Calculated properties

SrTe (space group P6₃/mmc), (101̄0) surface plane, 8.0 Å slab; HISS+SOC; EA 2.8 eV [observed: SrTe (Fm-3m): electron affinity = 2.4 eV (temperature dependence of conductivity and thermionic emission)]
AgFPbSe (space group P4/nmm), (100) surface plane, 12.3 Å slab; MS1; EA 3.3 eV